Simulation summary

[r2SCAN meta-GGA] LiF: longitudinal sound speed cl = 7.55 km/s, transverse speed of sound = 4.62 km/s, Debye temperature TD = 759 K; vs experiment: longitudinal speed of sound 7.32 km/s, transverse speed of sound 4.285 km/s (rock salt, 297 K, adiabatic, Hill average from single-crystal constants, resonance), Debye temperature 737 K (calorimetric, limit T to 0 K)
[BEEF-vdW] Bi-I: longitudinal sound speed cl = 2.12 km/s, transverse speed of sound = 1.13 km/s, Debye temperature TD = 106 K; vs experiment: longitudinal speed of sound 2200 m/s (polycrystal), transverse speed of sound 1.1 km/s (polycrystal, 293 K), Debye temperature 119 K (rhombohedral)